First-principles data

r2SCAN run on Mn6 Nb1 V3 in P4/mmm finished: bulk modulus = 103 GPa
r2SCAN+U+rVV10 run on Co1 F4 Sn1 in P-1 finished: crystal density = 4.96 g/cc
r2SCAN run on cobalt monoboride (CoB) in R-3m, (10-11) surface plane, spin polarization neglected finished: work function φ = 5.07 eV
r2SCAN run on Cu2 O2 Pb1 in C2/c finished: calculated bandgap = 0.85 eV; vs experiment: band gap 1.7 eV (powder, optical measurement)
r2SCAN+rVV10 run on Co1 Ru1 Te6 W1 in P6_3mc (remark: the magnetic order is undecided) finished: net magnetic moment μ = 0.07 Bohr magnetons per atom
r2SCAN run on Ca3LaNi2Co2N4 in P-4 finished: crystal density = 5.00 g/cc, E_hull (compound itself excluded from the hull) = 34 meV atom⁻¹, cohesive energy (E_coh) = 4.79 eV per atom, N(E_F) = 0.37 per eV per atom
r2SCAN run on Pt3 Si1 Y2 in P2_1/m finished: ΔE_f = -1.25 eV per atom
r2SCAN run on N2 W1 Zr1 in P2_1/m finished: volume = 11.0 A^3/atom
HSE06 run on Cs10 Pb5 Rb2 S4 Sn3 Ti1 in P2_1/m finished: calculated bandgap = 1.61 eV
r2SCAN+U run on O4 Ru1 Ti1 in P2_1/c finished: crystal density = 5.56 g/cc, E_hull (compound itself excluded from the hull) = 31 meV atom⁻¹
r2SCAN+rVV10 run on Cd3 Cs2 S6 in C2/c, (100) surface plane (remark: perhaps lowered by a distortion) finished: surface energy σ = 0.32 J m⁻²
r2SCAN run on Ga5Ge2Bi in P1 finished: net magnetic moment μ = 0.00 Bohr magnetons per atom